PdNi3GeSi (Pmma)
functional: PET-OMat-S (machine-learned potential)
K0: 173 GPa

WRe (Cmmm), +1% biaxial strain in the (100) plane
functional: EAM (force field)
lowest optical phonon frequency at Γ (imaginary shown as negative): 101.1 1/cm

AlLiNbP3 (Ama2)
functional: PET-MAD-S 1.6 (machine-learned potential)
remark: doubtful: it relaxed to a cell whose proportions differ from the given one's by over 8%
arithmetic mean of the Voigt and Reuss shear moduli: 14.27 GPa
aggregate Young's modulus Y (VRH): 39.50 GPa

Ca2Mn3O8 (C2/m)
functional: r²SCAN
maximum atom-resolved spin moment: 2.920 μB
experimental value: ordered moment 2.5 μB (for Mn, 4 K, neutron powder diffraction)

Hf2S5SeZr, 2D slab
functional: WC
ionisation energy: 6.16 eV

NbMoTiVSi4 (Pmm2), +1.2% biaxial strain in the (010) plane
functional: PET-MAD-S 1.6 (machine-learned potential)
mean atomic volume: 14.8 Å³/atom

F6RbSnTl (P3m1)
functional: HSE06@PBE
calculated band-gap energy: 6.23 eV

4H-silicon
functional: GGA-PBE
ρ_calc: 2.284 g/cm3
⟨dNN⟩: 2.364 Å
unit-cell parameter a: 3.859 Å
cell length c: 12.67 Å
mean Si-site bond distance (CN = 4): 2.367 Å
experimental value: a = 3.837, c = 12.586 Å (4-layer polytype, synchrotron X-ray diffraction); Si (amorphous): density 2.3 g/cm³ (298 K)

BBa3O3P (P6_3/mmc), biaxial ε∥ = -1%, (0001) plane
functional: GGA-PBEsol
mean atomic volume: 21.4 Å³/atom
experimental value: unstrained BBa3O3P (P63/mmc): volume 22.13 Å³/atom (diffraction)

InO3Sc (C2/m), under an applied pressure of 10 GPa
functional: GGA-PBEsol
unit-cell parameter a: 11.56 Å
b-axis lattice constant: 3.156 Å
cell length c: 6.695 Å
ρ_calc: 5.816 g/cm3
⟨dNN⟩: 2.016 Å
shortest O nearest-neighbour distance: 1.949 Å

AlAuO2 (P4/mmm)
functional: PBE+D3(BJ)
unit-cell parameter a: 3.611 Å
cell length c: 3.862 Å
ρ_calc: 8.439 g/cm3
⟨dNN⟩: 2.015 Å

AgLaPbSb (P4/nmm), biaxial ε∥ = +4.5%, (110) plane
functional: GGA-PBE
mean density of states in a window of roughly ±0.2 eV centred on EF: 0.622 states/eV per atom
elastic strain energy: 28.22 meV/atom
average in-plane stress (σxx + σyy)/2 (tensile > 0): 3.350 GPa